DFT results

GGA-PBEsol predicts that TaMoNiAl (space group F-43m) has a ΔH_f of -0.1 eV/atom.
SevenNet-0 (machine-learned potential) predicts that CuCr2S4 (space group I4_1/amd) (+1% biaxial strain in the (001) plane) has a strain-induced change in total energy of 1.368 meV per atom and an avg. in-plane stress (+ = tension) of 1.276 GPa.
In experiments on Se (P21/c), the volume is 30.28 Å³/atom (diffraction). DFT-LDA predicts that Se (space group P2_1) (remark: doubtful) has an average volume per atom of 24 Å^3/atom.
GGA-PBEsol gives RbLi2CrO4 (space group I-42m) (spins alternating (110) planes) a magnetic moment of 0.0 μ_B/atom.